Computed values

* VIrNi in P63/mmc: mBEEF formation energy -0.39 eV/atom
* Zr2Ag2GaAl in P-6m2: MACE-MPA-0 (machine-learned potential) volume 18.6 Å³/atom
* Y2IrSi in Amm2, +2% axial strain along [001] at fixed cross-section: DFT-r2SCAN (remark: without LO-TO splitting) highest zone-center phonon 319 cm-1
* CaZn3O4 in R3m: DFT (LDA) volume 12.7 Å³/atom
* MgGa2SiO6 in R3: DD-r2SCANH calculated smallest direct gap 7.340 eV
* LaOs2Si2 in I4/mmm: DFT-PBEsol volume 17.5 Å³/atom
* CoNi2Cu in R-3m: rev-vdW-DF2 density of states within about 0.2 eV of the Fermi level 1.096 states/eV per atom, mean Fermi velocity 3.042 10⁵ m/s, spin polarisation near the Fermi level -67.71 %, largest spin moment on one atom 1.634 μB
* Ag2TeI4 in I4/m, -1.6% biaxial strain in the (100) plane: DFT-r2SCAN volume 36.4 Å³/atom
* Y3GaN in Pm-3m, +1.6% axial strain along [001] at fixed cross-section: DFT-PBEsol resistivity at 300 K 26.4 μΩ cm
* RbK2Ag3Sb2 in R-3m: DFT-HSE06 calculated smallest direct gap 1.749 eV
* Si7C5 in P31m: DFT (LDA) electron effective mass 0.35 m_e
* TiPtSi in F-43m, +1% equibiaxial strain in (001), other strain components zero: DFT-r2SCAN energy relative to the unstrained cell 3.795 meV/atom, mean in-plane stress, positive in tension 3.786 GPa
* AlGa3GeSb2Te in Cm: WC (remark: doubtful: it includes the strain energy of another functional's geometry) energy of mixing from Ga4GeSb2Te and Al4GeSb2Te in the I-42m structure 2.053 meV/atom
* Tl2GeSeTe in P21/m: DFT (LDA) (remark: doubtful: it includes the strain energy of another functional's geometry) formation energy -0.16 eV/atom
* MgTl2SiS4 in I-42m: DFT-PBEsol (remark: without LO-TO splitting) highest zone-center phonon 499 cm-1
* Cd4SnSe3Te2 in R3m: DFT-r2SCAN (remark: without LO-TO splitting) highest zone-center phonon 159 cm-1
* Sr3W2O9 in R-3m: DFT-PBEsol mean electronic relative permittivity 4.895, long-wavelength refractive index (mean over directions) 2.212, birefringence (extraordinary less ordinary index) -0.124
* Ba3OTe2 in P-3m1: DFT-HSE06 formation energy -2.03 eV/atom
* InGa2BAs2P2 in Cm: vdW-DF2 (remark: doubtful: it includes the strain energy of another functional's geometry) energy of mixing from InGa2BAs4 and InGa2BP4 in the Cm structure 0.730 meV/atom
* Li2CdSnTeSe3 in Cm: DFT-PBEsol bulk modulus 32 GPa
* TaNbMo2 in Fm-3m: rMS-RPBEl (remark: doubtful) density of states within about 0.2 eV of the Fermi level 0.615 states/eV per atom
* CaVNiAs2 in I-4m2, cell parameters taken from SrVNiAs2: PBEsol+SOC density of states within about 0.2 eV of the Fermi level 0.557 states/eV per atom, largest spin moment on one atom 1.092 μB, largest orbital moment on one atom, in size 0.007 μB
* Ni2AuSn in I4/mmm: DFT-HSE06 (remark: doubtful: it includes the strain energy of another functional's geometry) formation energy -0.11 eV/atom
* trigonal Se in P3121, at 4 GPa: rev-vdW-DF2 (remark: without LO-TO splitting) highest zone-center phonon 196 cm-1 [measured: Se (chain-structured selenium, P3121) at ambient pressure: highest zone-centre phonon = 236 cm⁻¹ (powder, Raman spectroscopy)]
* CoWF6 in R-3: HSE12s volume 14.2 Å³/atom
* SnSe2O6 in P21/c: DFT (LDA) volume 14.1 Å³/atom
* LaAg3Zn in Cm: DFT (LDA) (remark: doubtful: it includes the strain energy of another functional's geometry) formation energy -0.20 eV/atom
* SrCa2NAs in P4/mmm: DFT-HSE06 electron effective mass 0.19 m_e
* TaCu in P-6m2: DFT-HSE06 density of states within about 0.2 eV of the Fermi level 0.489 states/eV per atom, mean Fermi velocity 6.143 10⁵ m/s, shear modulus (Hill average) 57.45 GPa, Young's modulus (Hill average) 153.8 GPa, elastic constant C11 262.7 GPa, elastic constant C12 166.4 GPa
* Fe6SnPb5 in Imm2: SevenNet-l3i5 (machine-learned potential) transverse speed of sound in a polycrystal 1.804 km/s, elastic Debye temperature 222.3 K
* MgYCu4 in F-43m: DFT (LDA) formation energy -0.25 eV/atom
* Ta3Nb4 in I4/mmm, +0.75% biaxial strain in the (110) plane: DFT-r2SCAN lowest optical phonon at the zone centre (negative if imaginary) 33.40 cm⁻¹